Relaxed structures from a DFT study of C on O's site in ZnO (P63mc); C relaxed off the site, like an interstitial beside a vacancy

They can include metastable forms, forms that only their symmetry keeps from distorting, and reference structures, such as a clean host or a free molecule. Many lattices were held, and may come from another functional.

A supercell with the defect (1 C, 35 O and 36 Zn atoms, charge +4), relaxed in r2SCAN:
72
Lattice="9.7223 0 0 4.8612 8.4198 0 0 0 10.4402" pbc="T T T"
Zn 6.493 1.898 0.005
Zn 4.865 4.674 0.001
Zn 8.084 4.653 0.006
Zn 11.356 4.707 0.001
Zn 12.944 7.457 0.001
Zn 1.833 0.812 1.573
O 3.302 1.941 1.85
O 6.451 7.395 1.85
O 6.477 1.894 1.984
O 4.848 4.684 1.971
O 8.08 4.67 1.985
O 11.335 4.659 1.982
O 9.708 7.492 1.976
O 12.976 7.5 1.982
Zn 4.831 0.94 2.568
Zn 3.247 3.762 2.591
Zn 6.448 3.762 2.607
Zn 4.847 6.532 2.591
Zn 8.083 6.573 2.568
Zn 11.335 6.553 2.575
Zn 7.791 0.777 2.744
Zn 9.704 4.091 2.744
C 1.016 1.282 3.429
O 4.842 0.931 4.546
O 1.47 1.02 4.457
O 8.096 6.568 4.546
O 11.339 6.55 4.543
O 8.116 0.956 4.628
O 3.205 3.737 4.564
O 9.712 3.719 4.628
O 6.467 3.751 4.577
O 4.847 6.582 4.564
Zn 6.43 1.895 5.21
Zn 4.836 4.692 5.169
Zn 8.056 4.711 5.209
Zn 11.354 4.716 5.24
Zn 9.735 7.477 5.195
Zn 12.935 7.455 5.24
Zn 3.569 2.064 5.388
Zn 6.478 7.102 5.388
Zn 9.25 2.143 5.617
O 4.866 4.673 7.133
O 6.482 1.885 7.168
O 8.09 4.669 7.167
O 11.339 4.697 7.185
O 9.725 7.482 7.154
O 12.944 7.477 7.185
O 3.245 1.877 7.258
O 6.478 7.475 7.258
O 9.706 1.879 7.446
Zn 1.668 0.906 7.816
Zn 4.906 0.894 7.821
Zn 3.242 3.814 7.81
Zn 6.462 3.753 7.828
Zn 4.798 6.509 7.81
Zn 8.16 6.529 7.822
Zn 11.326 6.558 7.843
Zn 7.974 0.855 7.877
Zn 9.728 3.892 7.878
O 4.926 0.907 9.781
O 6.476 3.745 9.799
O 3.232 3.813 9.764
O 4.794 6.519 9.764
O 8.158 6.504 9.781
O 11.337 6.551 9.809
O 8.085 0.912 9.854
Zn 9.699 1.883 9.899
O 9.734 3.767 9.854
O 1.657 0.913 9.988
Zn 3.43 1.991 10.249
Zn 6.471 7.257 10.25
Zn 9.734 7.476 10.437

A supercell with the defect (1 C, 95 O and 96 Zn atoms, charge +4), relaxed in r2SCAN:
192
Lattice="12.9631 0 0 6.4815 11.2264 0 0 0 15.6603" pbc="T T T"
Zn 1.869 0.793 1.61
O 3.326 1.939 1.88
O 8.087 10.184 1.878
O 6.474 1.891 1.956
O 9.712 1.895 1.971
O 4.863 4.684 1.967
O 8.099 4.68 1.975
O 11.317 4.677 1.971
O 14.593 4.667 1.975
O 6.478 7.482 1.966
O 9.702 7.483 1.957
O 12.967 7.478 1.973
O 16.215 7.479 1.952
O 11.325 10.302 1.97
O 14.592 10.292 1.973
O 17.84 10.291 1.974
Zn 4.897 0.933 2.591
Zn 8.047 0.933 2.568
Zn 3.267 3.776 2.609
Zn 6.479 3.755 2.594
Zn 9.692 3.761 2.624
Zn 4.864 6.548 2.583
Zn 8.09 6.545 2.594
Zn 11.318 6.6 2.57
Zn 14.608 6.593 2.595
Zn 6.467 9.317 2.608
Zn 9.743 9.327 2.592
Zn 16.179 9.313 2.594
Zn 12.96 9.358 2.586
Zn 10.971 0.737 2.754
Zn 12.95 4.166 2.753
C 1.05 1.267 3.469
O 8.101 0.919 4.548
O 1.508 1.001 4.494
O 11.358 6.561 4.549
O 4.865 0.93 4.57
O 11.316 0.938 4.625
O 3.224 3.747 4.586
O 6.468 3.738 4.578
O 9.729 3.74 4.602
O 12.948 3.766 4.624
O 14.58 6.526 4.571
O 4.839 6.564 4.561
O 8.1 6.566 4.578
O 6.471 9.371 4.585
O 9.731 9.358 4.57
O 12.957 9.361 4.564
O 16.223 9.372 4.57
Zn 6.525 1.871 5.213
Zn 4.882 4.727 5.213
Zn 8.082 4.692 5.21
Zn 6.452 7.445 5.213
Zn 9.746 7.45 5.214
Zn 12.978 7.499 5.208
Zn 16.187 7.496 5.211
Zn 11.361 10.283 5.24
Zn 14.581 10.274 5.208
Zn 9.608 1.894 5.275
Zn 14.608 4.706 5.304
Zn 11.267 4.768 5.275
Zn 17.814 10.257 5.304
Zn 3.631 2.088 5.428
Zn 8.111 9.85 5.427
Zn 12.442 2.173 5.547
O 6.468 1.866 7.181
O 9.739 1.867 7.224
O 4.845 4.67 7.181
O 8.101 4.678 7.178
O 11.354 4.665 7.223
O 14.574 4.669 7.249
O 6.481 7.503 7.182
O 9.721 7.499 7.181
O 12.958 7.482 7.176
O 16.2 7.487 7.178
O 11.334 10.296 7.203
O 14.583 10.297 7.176
O 17.827 10.302 7.25
O 3.232 1.871 7.267
O 12.936 1.886 7.333
O 8.098 10.299 7.267
Zn 8.087 0.927 7.841
Zn 6.481 3.745 7.818
Zn 8.099 6.548 7.818
Zn 4.855 6.552 7.818
Zn 11.343 6.565 7.84
Zn 14.579 6.574 7.838
Zn 16.179 9.345 7.838
Zn 12.971 9.351 7.82
Zn 1.614 0.939 7.915
Zn 4.89 0.913 7.896
Zn 3.244 3.777 7.909
Zn 9.703 3.752 7.854
Zn 6.454 9.335 7.909
Zn 9.757 9.342 7.896
Zn 11.298 0.905 7.973
Zn 12.966 3.794 7.973
O 8.105 0.934 9.803
O 6.486 3.743 9.786
O 9.719 3.746 9.814
O 8.105 6.547 9.786
O 4.859 6.553 9.785
O 11.347 6.55 9.803
O 14.582 6.559 9.803
O 12.97 9.353 9.79
O 16.197 9.354 9.803
O 1.616 0.94 9.896
O 4.865 0.938 9.85
O 11.352 0.943 9.924
O 3.246 3.742 9.861
O 12.963 3.733 9.924
O 6.487 9.355 9.861
O 9.724 9.354 9.85
Zn 6.501 1.888 10.438
Zn 4.889 4.693 10.43
Zn 8.094 4.684 10.434
Zn 6.485 7.457 10.43
Zn 9.719 7.463 10.438
Zn 12.964 7.491 10.438
Zn 16.208 7.484 10.433
Zn 11.368 10.279 10.439
Zn 14.58 10.29 10.439
Zn 3.262 1.879 10.479
Zn 9.692 1.89 10.457
Zn 12.966 1.871 10.55
Zn 11.313 4.698 10.457
Zn 14.599 4.713 10.454
Zn 8.108 10.273 10.48
Zn 17.804 10.262 10.454
O 6.505 1.885 12.411
O 9.706 1.886 12.433
O 4.887 4.685 12.402
O 8.102 4.678 12.408
O 11.322 4.685 12.433
O 14.597 4.704 12.427
O 6.488 7.459 12.402
O 9.722 7.458 12.411
O 12.962 7.483 12.415
O 16.209 7.481 12.409
O 11.363 10.28 12.411
O 14.585 10.293 12.415
O 17.809 10.266 12.426
O 3.267 1.879 12.487
O 8.11 10.265 12.488
O 12.986 1.858 12.622
Zn 1.697 0.892 12.979
Zn 4.924 0.912 13.002
Zn 8.096 0.926 13.047
Zn 11.26 0.886 12.992
Zn 6.492 3.749 13.04
Zn 3.264 3.794 12.999
Zn 12.965 3.838 12.993
Zn 4.862 6.549 13.03
Zn 8.101 6.536 13.04
Zn 11.347 6.559 13.047
Zn 14.588 6.579 13.045
Zn 6.449 9.309 12.999
Zn 9.775 9.313 13.002
Zn 12.98 9.346 13.044
Zn 16.18 9.336 13.045
Zn 9.702 3.754 13.051
O 4.928 0.906 14.993
O 8.124 0.928 15.031
O 11.327 0.912 15.032
Zn 12.952 1.879 15.048
O 6.485 3.745 15.024
O 9.725 3.743 15.037
O 3.249 3.82 14.99
O 12.977 3.771 15.033
O 8.104 6.548 15.024
O 11.363 6.537 15.031
O 4.856 6.555 15.01
O 14.583 6.559 15.027
O 6.423 9.314 14.99
O 9.785 9.315 14.993
O 12.977 9.35 15.026
O 16.197 9.354 15.028
O 1.662 0.914 15.269
Zn 3.444 1.996 15.476
Zn 8.1 10.057 15.474
Zn 6.526 1.883 15.631
Zn 9.717 1.884 15.632
Zn 4.894 4.71 15.644
Zn 8.101 4.681 15.649
Zn 11.331 4.68 15.633
Zn 14.596 4.711 15.636
Zn 6.473 7.444 15.644
Zn 9.738 7.444 15.632
Zn 12.97 7.49 15.643
Zn 16.207 7.485 15.623
Zn 11.373 10.277 15.642
Zn 14.585 10.286 15.643
Zn 17.805 10.267 15.635

A supercell with the defect (1 C, 35 O and 36 Zn atoms, charge +4), relaxed in HSE06 with r2SCAN's correction to the forces for the k-mesh:
72
Lattice="9.7644 0 0 4.8822 8.4562 0 0 0 10.4873" pbc="T T T"
Zn 6.534 1.905 0.018
Zn 4.898 4.694 0.017
Zn 8.133 4.675 0.019
Zn 11.415 4.728 0.014
Zn 9.784 7.512 0.01
Zn 13.01 7.494 0.014
Zn 1.883 0.792 1.557
O 3.32 1.947 1.874
O 6.484 7.428 1.876
O 6.51 1.898 2.009
O 4.876 4.703 1.999
O 8.124 4.689 2.01
O 11.387 4.681 2.008
O 9.752 7.525 2.001
O 13.032 7.531 2.007
Zn 4.853 0.943 2.597
Zn 3.264 3.778 2.615
Zn 6.483 3.774 2.633
Zn 4.869 6.559 2.617
Zn 8.119 6.6 2.596
Zn 11.386 6.581 2.605
Zn 7.809 0.767 2.775
Zn 9.751 4.129 2.779
C 1.032 1.282 3.48
O 1.496 1.02 4.492
O 4.877 0.938 4.586
O 3.234 3.754 4.601
O 6.509 3.766 4.614
O 4.881 6.608 4.602
O 8.141 6.593 4.585
O 11.398 6.58 4.583
O 8.161 0.961 4.662
O 9.766 3.736 4.665
Zn 6.471 1.904 5.248
Zn 4.871 4.712 5.208
Zn 8.104 4.73 5.247
Zn 9.786 7.51 5.239
Zn 11.419 4.737 5.284
Zn 13.004 7.486 5.283
Zn 3.615 2.086 5.431
Zn 6.518 7.114 5.431
Zn 9.293 2.157 5.651
O 6.519 1.889 7.213
O 4.896 4.691 7.181
O 8.134 4.688 7.212
O 11.399 4.717 7.236
O 9.774 7.512 7.206
O 13.007 7.505 7.235
O 3.269 1.884 7.301
O 6.513 7.503 7.301
O 9.756 1.886 7.48
Zn 1.686 0.905 7.86
Zn 4.934 0.896 7.872
Zn 8.017 0.855 7.923
Zn 3.264 3.829 7.865
Zn 6.5 3.766 7.878
Zn 9.779 3.907 7.921
Zn 4.825 6.534 7.864
Zn 8.201 6.555 7.874
Zn 11.382 6.584 7.896
O 4.955 0.917 9.839
O 3.258 3.829 9.825
O 4.825 6.546 9.824
O 8.196 6.536 9.84
O 8.133 0.92 9.906
Zn 9.75 1.899 9.933
O 6.516 3.761 9.861
O 9.786 3.785 9.903
O 11.394 6.582 9.873
O 1.668 0.921 10.03
Zn 3.458 2.005 10.312
Zn 6.504 7.285 10.315

A supercell with the defect (1 C, 35 O and 36 Zn atoms, charge +4), relaxed in PBEsol with r2SCAN's correction to the forces for the k-mesh:
72
Lattice="9.708 0 0 4.854 8.4074 0 0 0 10.449" pbc="T T T"
Zn 6.496 1.897 0.019
Zn 4.873 4.667 0.018
Zn 8.084 4.653 0.02
Zn 11.356 4.703 0.016
Zn 12.941 7.449 0.016
Zn 9.733 7.468 0.014
Zn 1.82 0.814 1.596
O 3.306 1.933 1.866
O 6.449 7.378 1.864
O 6.475 1.887 1.996
O 11.329 4.647 1.994
O 4.848 4.673 1.986
O 8.074 4.659 1.996
O 9.704 7.476 1.99
O 12.965 7.482 1.995
Zn 4.831 0.931 2.587
Zn 3.249 3.749 2.612
Zn 6.445 3.75 2.625
Zn 4.847 6.518 2.613
Zn 11.326 6.537 2.597
Zn 8.079 6.56 2.586
Zn 7.784 0.768 2.763
Zn 9.697 4.086 2.764
C 1 1.286 3.415
O 1.457 1.031 4.454
O 4.846 0.928 4.562
O 8.113 0.949 4.646
O 3.213 3.734 4.581
O 6.471 3.746 4.592
O 9.712 3.721 4.647
O 11.336 6.54 4.562
O 4.851 6.572 4.582
O 8.098 6.562 4.561
Zn 6.433 1.893 5.23
Zn 4.844 4.686 5.191
Zn 8.057 4.707 5.23
Zn 9.735 7.466 5.219
Zn 11.352 4.711 5.268
Zn 12.929 7.445 5.267
Zn 3.587 2.068 5.412
Zn 6.483 7.086 5.411
Zn 9.242 2.145 5.631
O 6.478 1.88 7.187
O 4.867 4.662 7.155
O 8.082 4.661 7.186
O 11.331 4.687 7.21
O 9.719 7.467 7.173
O 12.933 7.462 7.209
O 3.245 1.871 7.279
O 6.474 7.464 7.278
O 9.696 1.876 7.457
Zn 1.667 0.903 7.845
Zn 4.903 0.889 7.841
Zn 3.245 3.802 7.836
Zn 4.8 6.496 7.834
Zn 8.152 6.518 7.842
Zn 7.971 0.853 7.899
Zn 6.46 3.743 7.851
Zn 9.717 3.88 7.896
Zn 11.315 6.545 7.869
O 4.933 0.906 9.799
O 6.48 3.741 9.82
O 3.241 3.806 9.787
O 4.801 6.509 9.785
O 8.159 6.499 9.799
O 11.334 6.545 9.833
O 8.086 0.913 9.875
Zn 9.696 1.891 9.931
O 9.732 3.771 9.873
O 1.664 0.914 10.011
Zn 3.439 1.985 10.28
Zn 6.475 7.249 10.28
